Q: What does PBE give for tetragonal FeGa3 (#136) (+3% biaxial strain in the (001) plane, other dimensions held)?
A: The CBM effective mass is 1.49 m0.

Q: What does PBEsol give for tetragonal NaAgO (#139) (started as I-4m2)?
A: The static dielectric constant ε0 is 7.

Q: What does LDA give for hexagonal Au2HgSn (#187)?
A: The DOS within ~0.4 eV of EF is 0.355 states/eV per atom.

Task: estimate the AM05 result for CuAu-ordered Ga2SbAs (P-4m2) (+1.6% biaxial strain in the (100) plane).
Answer: average volume per atom 26 Å³ per atom

Q: What does Stillinger-Weber (force field) give for rhombohedral HgZnSeTe (#160) (remark: without LO-TO splitting)?
A: The highest phonon wavenumber at q = 0 (without LO–TO splitting) is 306 1/cm.

Task: estimate the PBE result for tetragonal GeZrSi2O8 (#119).
Answer: average volume per atom 11 Å³ per atom

Task: estimate the PBEsol result for rhombohedral In5As4Sb (#160).
Answer: ΔHf -0.1 eV/atom

Q: What does PBEsol give for TiPt3Si3Ge (Pm) (+1% uniaxial strain along [010])?
A: The calculated energy band gap is 0.0 eV.

Task: estimate the LDA result for CaTiO2S (P4/mmm).
Answer: average volume per atom 14 Å³ per atom

As measured, VO2 (P42/mnm) has a volume of 9.77 Å³/atom (diffraction).
Task: estimate the PET-OMat-S (machine-learned potential) result for rutile VO2 (#136) (remark: doubtful: it relaxed to a cell whose proportions differ from the given one's by over 8%).
Answer: average volume per atom 10 Å³ per atom

Task: estimate the SCAN result for magnesite (MgCO3) (R-3c).
Answer: calculated direct band gap 6.341 eV

Q: What does LDA give for trigonal Ge2Al2Te5 (#164) (+1.2% biaxial strain in the (0001) plane) (remark: doubtful)?
A: The DOS within ~0.2 eV of EF is 0.137 states/eV per atom.

Q: What does LDA give for TaAg3 (Pm-3m)?
A: The DOS within ~0.2 eV of EF is 1.888 states/eV per atom.

Task: estimate the PBEsol result for monoclinic SnGeSiN4 (#6) (remark: doubtful).
Answer: hole effective mass mh* harmonically averaged over directions 3.020 m0

Task: estimate the HSE06@PBE result for RuO4 (C2/c) (at 2 GPa).
Answer: calculated energy band gap 3.5 eV

Q: What does PBE give for rhombohedral LaY (#166)?
A: The theoretical density is 5.486 g/cm^3, the mean distance to the closest neighbouring atom is 3.627 Å, the lattice constant a is 3.680 Å, the unit-cell parameter c is 17.64 Å and the mean bond length between the La site and its 12 nearest neighbours is 3.654 Å.

Task: estimate the MACE-MPA-0 (machine-learned potential) result for orthorhombic Ni2InBi (#71).
Answer: average volume per atom 18 Å³ per atom

Q: What does PBEsol give for TaSiCSn (Pmm2) (-2.4% biaxial strain in the (001) plane)?
A: The lattice constant a is 2.897 Å, the lattice constant b is 2.973 Å, the unit-cell parameter c is 7.394 Å, the theoretical density is 8.860 g/cm^3, the mean distance to the closest neighbouring atom is 2.122 Å and the shortest Sn nearest-neighbour distance is 2.158 Å.

Q: What does PBE give for Ni2Pt2GeSi3 (Pm) (-1.6% uniaxial strain along [010]) (remark: doubtful: the k-mesh, or the interpolation on it, may be too coarse)?
A: The DOS within ~0.2 eV of EF is 0.300 states/eV per atom.

Q: What does GFN1-xTB (tight binding) give for In4Ga3AlN8 (P-4) (+3% biaxial strain in the (001) plane)?
A: The average volume per atom is 15 Å³ per atom.

Q: What does RPBE give for MoSn3S8 (R-3m) (-3.6% biaxial strain in the (11-20) plane) (remark: doubtful: the run may have ended in a false, metastable or unconverged electronic or spin state)?
A: The net magnetic moment μ is 0.0 μ_B/atom.

Task: estimate the PBE result for trigonal MgZn2O3 (#156) (P3m1 order with 17% unlike pairs).
Answer: ΔHf -1.8 eV/atom

Task: estimate the r2SCAN result for monoclinic Si8C5Ge3 (#8) (+1.2% uniaxial strain along [001]).
Answer: first-shell Ge bond distance (max.) 2.345 Å and mean ε_trans -0.361 %

Experiment gives GeO2 (P3221) a volume of 13.54 Å³/atom (298 K, diffraction).
Q: What does LAK give for α-quartz GeO2 (P3221)?
A: The average volume per atom is 14 Å³ per atom.